Sr$_{3}$AsBi in Pm$\bar{3}$m, no. 221; r2SCAN+SOC; longitudinal sound velocity v$_{l}$ (polycrystalline) 3.579 km s⁻¹; aggregate shear-wave velocity V$_{S}$ 2.147 km s⁻¹; Debye temperature Θ$_{D}$ from the average sound velocity 206.3 K
Li$_{2}$AgAl in F$\bar{4}$3m, no. 216; PET-MAD-S 1.6 (machine-learned potential); longitudinal sound velocity v$_{l}$ (polycrystalline) 4.577 km s⁻¹; aggregate shear-wave velocity V$_{S}$ 2.609 km s⁻¹; Debye temperature Θ$_{D}$ from the average sound velocity 346.7 K
rock-salt SnSe in Fm-3m; DFT (LDA); longitudinal sound velocity v$_{l}$ (polycrystalline) 4.103 km s⁻¹; aggregate shear-wave velocity V$_{S}$ 2.336 km s⁻¹; Debye temperature Θ$_{D}$ from the average sound velocity 259.9 K; vs measured: SnSe (Pnma): transverse speed of sound 1250 m/s (ultrasonic pulse echo); SnSe (orthorhombic distorted rock salt, Pnma): Debye temperature 188 K (300 K); SnSe (α, Pnma): longitudinal speed of sound 2717 m/s, or 2.717 km/s
Rb2Te in Fm-3m, on the lattice of K2Te; PET-OMat-S (machine-learned potential); longitudinal sound velocity v$_{l}$ (polycrystalline) 2.761 km s⁻¹; aggregate shear-wave velocity V$_{S}$ 1.265 km s⁻¹; Debye temperature Θ$_{D}$ from the average sound velocity 118.0 K
B2 LuAu in Pm-3m, on the lattice of YAu; PET-MAD-S 1.6 (machine-learned potential); longitudinal sound velocity v$_{l}$ (polycrystalline) 2.825 km s⁻¹; aggregate shear-wave velocity V$_{S}$ 1.428 km s⁻¹; Debye temperature Θ$_{D}$ from the average sound velocity 166.9 K
ordered Nb$_{0.5}$Ta$_{0.5}$ in Pm$\bar{3}$m, no. 221; MACE-MPA-0 (machine-learned potential); longitudinal sound velocity v$_{l}$ (polycrystalline) 4.016 km s⁻¹; aggregate shear-wave velocity V$_{S}$ 1.272 km s⁻¹; Debye temperature Θ$_{D}$ from the average sound velocity 163.7 K; vs measured: Nb0.5Ta0.5 (alloy, Im-3m): Debye temperature 260 K (calorimetric, low-temperature specific heat)
Cu3Au-type PtCu$_{3}$, on the lattice of PtNi3; SevenNet-l3i5 (machine-learned potential); longitudinal sound velocity v$_{l}$ (polycrystalline) 5.155 km s⁻¹; aggregate shear-wave velocity V$_{S}$ 2.341 km s⁻¹; Debye temperature Θ$_{D}$ from the average sound velocity 341.8 K
ordered Sn$_{0.125}$Ge$_{0.875}$ in P$\bar{4}$3m, no. 215, on the lattice of SnSi7; DFT-PBE; longitudinal sound velocity v$_{l}$ (polycrystalline) 5.172 km s⁻¹; aggregate shear-wave velocity V$_{S}$ 2.696 km s⁻¹; Debye temperature Θ$_{D}$ from the average sound velocity 320.0 K
NaCl-type ScSb; SevenNet-0 (machine-learned potential); longitudinal sound velocity v$_{l}$ (polycrystalline) 3.631 km s⁻¹; aggregate shear-wave velocity V$_{S}$ 1.562 km s⁻¹; Debye temperature Θ$_{D}$ from the average sound velocity 177.7 K
CdZnSc4O8 in F-43m; SevenNet-l3i5 (machine-learned potential); longitudinal sound velocity v$_{l}$ (polycrystalline) 6.923 km s⁻¹; aggregate shear-wave velocity V$_{S}$ 3.558 km s⁻¹; Debye temperature Θ$_{D}$ from the average sound velocity 506.6 K
NbIr$_{3}$ in Pm$\bar{3}$m, no. 221; SevenNet-l3i5 (machine-learned potential); longitudinal sound velocity v$_{l}$ (polycrystalline) 4.984 km s⁻¹; aggregate shear-wave velocity V$_{S}$ 2.426 km s⁻¹; Debye temperature Θ$_{D}$ from the average sound velocity 327.7 K
Ba$_{2}$BiNbO$_{6}$ in Fm$\bar{3}$m, no. 225; MACE-MPA-0 (machine-learned potential); longitudinal sound velocity v$_{l}$ (polycrystalline) 5.306 km s⁻¹; aggregate shear-wave velocity V$_{S}$ 2.551 km s⁻¹; Debye temperature Θ$_{D}$ from the average sound velocity 334.7 K
TiMoCo$_{2}$ in Fm$\bar{3}$m, no. 225; PET-OMat-S (machine-learned potential); longitudinal sound velocity v$_{l}$ (polycrystalline) 5.291 km s⁻¹; aggregate shear-wave velocity V$_{S}$ 2.197 km s⁻¹; Debye temperature Θ$_{D}$ from the average sound velocity 311.0 K
Lu2Mn2O7 in Fd-3m; SevenNet-l3i5 (machine-learned potential); longitudinal sound velocity v$_{l}$ (polycrystalline) 6.381 km s⁻¹; aggregate shear-wave velocity V$_{S}$ 3.534 km s⁻¹; Debye temperature Θ$_{D}$ from the average sound velocity 526.8 K
cubic perovskite BaRuO$_{3}$ in Pm$\bar{3}$m, no. 221; CHGNet 0.3.0 (machine-learned potential); longitudinal sound velocity v$_{l}$ (polycrystalline) 5.975 km s⁻¹; aggregate shear-wave velocity V$_{S}$ 2.805 km s⁻¹; Debye temperature Θ$_{D}$ from the average sound velocity 395.9 K
Cs2MoCdF6 in Fm-3m; MACE-MPA-0 (machine-learned potential); longitudinal sound velocity v$_{l}$ (polycrystalline) 2.197 km s⁻¹; aggregate shear-wave velocity V$_{S}$ 0.922 km s⁻¹; Debye temperature Θ$_{D}$ from the average sound velocity 112.8 K
B2 FeRh in Pm-3m; MACE-MPA-0 (machine-learned potential); longitudinal sound velocity v$_{l}$ (polycrystalline) 5.378 km s⁻¹; aggregate shear-wave velocity V$_{S}$ 2.493 km s⁻¹; Debye temperature Θ$_{D}$ from the average sound velocity 349.2 K
Ga4SbAs3 in P-43m, on the lattice of In4SbAs3; DFT-PBE (remark: doubtful); longitudinal sound velocity v$_{l}$ (polycrystalline) 3.333 km s⁻¹; aggregate shear-wave velocity V$_{S}$ 2.324 km s⁻¹; Debye temperature Θ$_{D}$ from the average sound velocity 237.8 K
full-Heusler MnCo$_{2}$Sb; PET-OMat-S (machine-learned potential); longitudinal sound velocity v$_{l}$ (polycrystalline) 5.179 km s⁻¹; aggregate shear-wave velocity V$_{S}$ 2.749 km s⁻¹; Debye temperature Θ$_{D}$ from the average sound velocity 383.7 K
La3Pb in Pm-3m; PET-MAD-S 1.6 (machine-learned potential); longitudinal sound velocity v$_{l}$ (polycrystalline) 2.734 km s⁻¹; aggregate shear-wave velocity V$_{S}$ 1.171 km s⁻¹; Debye temperature Θ$_{D}$ from the average sound velocity 122.2 K
Na6SbAsO8 in P23; MACE-MPA-0 (machine-learned potential); longitudinal sound velocity v$_{l}$ (polycrystalline) 4.503 km s⁻¹; aggregate shear-wave velocity V$_{S}$ 2.107 km s⁻¹; Debye temperature Θ$_{D}$ from the average sound velocity 285.5 K
cubic GeSe; DFT-r2SCAN; longitudinal sound velocity v$_{l}$ (polycrystalline) 4.574 km s⁻¹; aggregate shear-wave velocity V$_{S}$ 2.778 km s⁻¹; Debye temperature Θ$_{D}$ from the average sound velocity 325.3 K
MgCdIn$_{4}$S$_{8}$ in F$\bar{4}$3m, no. 216; PET-OMAD-S (machine-learned potential); longitudinal sound velocity v$_{l}$ (polycrystalline) 4.668 km s⁻¹; aggregate shear-wave velocity V$_{S}$ 2.223 km s⁻¹; Debye temperature Θ$_{D}$ from the average sound velocity 263.5 K
Ca3PbSe in Pm-3m, at 1 GPa; PET-OMAD-S (machine-learned potential); longitudinal sound velocity v$_{l}$ (polycrystalline) 4.021 km s⁻¹; aggregate shear-wave velocity V$_{S}$ 2.340 km s⁻¹; Debye temperature Θ$_{D}$ from the average sound velocity 245.5 K
Cu in Fm-3m; DFT-PBEsol (remark: doubtful); longitudinal sound velocity v$_{l}$ (polycrystalline) 5.241 km s⁻¹; aggregate shear-wave velocity V$_{S}$ 2.564 km s⁻¹; Debye temperature Θ$_{D}$ from the average sound velocity 382.6 K; vs measured: longitudinal speed of sound 5.01 km/s (approximate), transverse speed of sound 2.325 km/s (polycrystal, 295 K), Debye temperature 344 K (fcc)
TiVO$_{4}$ in I$\bar{4}$m2, no. 119, started as Pmn21; DFT-PBEsol; longitudinal sound velocity v$_{l}$ (polycrystalline) 7.694 km s⁻¹; aggregate shear-wave velocity V$_{S}$ 3.349 km s⁻¹; Debye temperature Θ$_{D}$ from the average sound velocity 507.5 K
Al$_{2}$Ti in Fm$\bar{3}$m, no. 225; PET-OMat-S (machine-learned potential); longitudinal sound velocity v$_{l}$ (polycrystalline) 5.784 km s⁻¹; aggregate shear-wave velocity V$_{S}$ 2.313 km s⁻¹; Debye temperature Θ$_{D}$ from the average sound velocity 287.9 K
rock-salt PbSe in Fm-3m; DFT (LDA); longitudinal sound velocity v$_{l}$ (polycrystalline) 3.430 km s⁻¹; aggregate shear-wave velocity V$_{S}$ 1.932 km s⁻¹; Debye temperature Θ$_{D}$ from the average sound velocity 212.2 K; vs measured: longitudinal speed of sound 3220 m/s (NaCl type), transverse speed of sound 1750 m/s (300 K, ultrasonic pulse-echo), Debye temperature 138 K (cubic, single crystal)
GaSb in F$\bar{4}$3m, no. 216, on the lattice of InSb; DFT-PBEsol; longitudinal sound velocity v$_{l}$ (polycrystalline) 3.193 km s⁻¹; aggregate shear-wave velocity V$_{S}$ 2.195 km s⁻¹; Debye temperature Θ$_{D}$ from the average sound velocity 218.2 K; vs measured: unstrained GaSb (cubic, F-43m): Debye temperature 269 K (300 K)
L10 PtMn; DFT-r2SCAN (remark: not the ground state); longitudinal sound velocity v$_{l}$ (polycrystalline) 4.601 km s⁻¹; aggregate shear-wave velocity V$_{S}$ 2.426 km s⁻¹; Debye temperature Θ$_{D}$ from the average sound velocity 327.3 K
V$_{4}$N in Pm$\bar{3}$m, no. 221; PET-MAD-S 1.6 (machine-learned potential); longitudinal sound velocity v$_{l}$ (polycrystalline) 6.049 km s⁻¹; aggregate shear-wave velocity V$_{S}$ 1.243 km s⁻¹; Debye temperature Θ$_{D}$ from the average sound velocity 184.9 K
AuCu3-type YIn$_{3}$; DFT-PBEsol; longitudinal sound velocity v$_{l}$ (polycrystalline) 3.726 km s⁻¹; aggregate shear-wave velocity V$_{S}$ 2.021 km s⁻¹; Debye temperature Θ$_{D}$ from the average sound velocity 234.1 K